First-principles data

[HSE06@PBE] ordered MoS0.75Te1.25 (space group Cm, no. 8), uniaxially strained by -2.25% along [100], zero transverse strain (remark: doubtful): calculated smallest direct gap = 0.751 eV
[AM05] CaPbTi2O6 (space group P4/mmm), on the lattice of SrPbTi2O6: calculated smallest direct gap = 2.002 eV
[HSE06@PBE] Ge2SbAsS5 (space group P3m1, no. 156): calculated smallest direct gap = 0.756 eV
[PBE0] Pb3Si3N8 (space group P-6, no. 174): calculated smallest direct gap = 1.952 eV
[HSE06] B1 MgO: calculated smallest direct gap = 6.155 eV [lab value: band gap = 7.8 eV]
[PBEsol] YAl3N4 (space group P-43m, no. 215): calculated smallest direct gap = 3.142 eV
[PBE0] ordered WSe0.5Te1.5 (space group P3m1, no. 156), under 2 GPa: calculated smallest direct gap = 2.158 eV
[LDA] CuSbCl4 (space group P2/m, no. 10), in the CuSbBr4 lattice: calculated smallest direct gap = 0.621 eV
[PBE+D3(BJ)] HfSSe (space group P3m1), -2.4% biaxial strain in the (0001) plane: calculated smallest direct gap = 1.237 eV
[HSE06+D3(BJ)] PbSiC2 (space group P-4m2, no. 115): calculated smallest direct gap = 2.066 eV
[PBE0@PBE] CdSnO3 (space group R32): calculated smallest direct gap = 2.814 eV [lab value: CdSnO3 (Pnma): band gap = 3.0 eV (powder)]
[r²SCAN] SrPbAsI (space group Pmm2, no. 25): calculated smallest direct gap = 1.289 eV
[PBEsol] PbMg3S2Se2 (space group Cmmm): calculated smallest direct gap = 2.036 eV
[r²SCAN] KBaPbNbO6 (space group F-43m, no. 216): calculated smallest direct gap = 1.952 eV
[r²SCAN] KMgHBr2 (space group Pmmm): calculated smallest direct gap = 5.119 eV
[PBE] ferroelectric LiNbO3, starting from the monoclinic Cc structure: calculated smallest direct gap = 3.511 eV [lab value: smallest direct gap = 4.0 eV (single crystal, 298 K, direct transition)]
[r²SCAN] ordered Cd0.5Zn0.5S (space group Cm, no. 8): calculated smallest direct gap = 1.996 eV
[HSEsol] ordered In0.5Al0.5N (space group C2/m, no. 12): calculated smallest direct gap = 2.869 eV [lab value: In0.5Al0.5N (alloy, wurtzite, P63mc): optical gap = 2.56 eV (film, sputtered on sapphire, degenerate n-type 10^20-10^21 cm-3, Burstein-Moss shifted)]
[HSE06] WMoSSe3 (space group Cm), -2.4% biaxial strain in the (100) plane: calculated smallest direct gap = 1.567 eV
[PBE] ZrSi2O6 (space group C222, no. 21): calculated smallest direct gap = 5.347 eV
[HSE06] ordered Ba0.5Sr0.5ZnOS (space group Amm2, no. 38), -2.25% equibiaxial strain in (001): calculated smallest direct gap = 3.811 eV
[PBE] Ba2SnTiO6 (space group P4/mmm): calculated smallest direct gap = 2.061 eV
[PBEsol0] 4H-SiC (space group P63mc): calculated smallest direct gap = 5.098 eV [lab value: SiC (3C, F-43m): smallest direct gap = 6.0 eV (298 K)]
[PBE+D3(BJ)] GaB3N3P (space group Cm, no. 8): calculated smallest direct gap = 1.262 eV
[HSE06@PBE] W2MoS5Se, 2D form, uniaxial strain of -1% parallel to the shortest primitive vector: calculated smallest direct gap = 2.346 eV
[LDA] ordered Hf0.25Ti0.75O2 (space group C222, no. 21): calculated smallest direct gap = 2.211 eV
[PBE+D4] ordered In0.2Ga0.2Al0.6P (space group Imm2, no. 44), +1.2% equibiaxial strain in (010): calculated smallest direct gap = 1.385 eV
[HSE06] CdO (space group F-43m): calculated smallest direct gap = 0.997 eV [lab value: CdO (Fm-3m): smallest direct gap = 2.26 eV (polycrystal, optical, degenerate n-type, annealed at 900 C, Burstein-shifted, photocurrent spectroscopy)]
[PBEsol] GeSnO4 (space group Cmmm), +3% uniaxial strain along [010], other dimensions held: calculated smallest direct gap = 0.718 eV
[r²SCAN] wurtzite InN, -4.5% equibiaxial strain in (10-10) (remark: doubtful: the gap is so narrow that the bands may be crossed or inverted): calculated smallest direct gap = 0.078 eV [lab value: unstrained InN (P63mc): band gap = 0.67 eV]
[r2SCAN+D4] ordered In0.75Ga0.25Te0.25Se0.75 (space group P3m1, no. 156): calculated smallest direct gap = 0.475 eV
[GLLB-SC] Ti2O3 (space group R-3m, no. 166): calculated smallest direct gap = 2.047 eV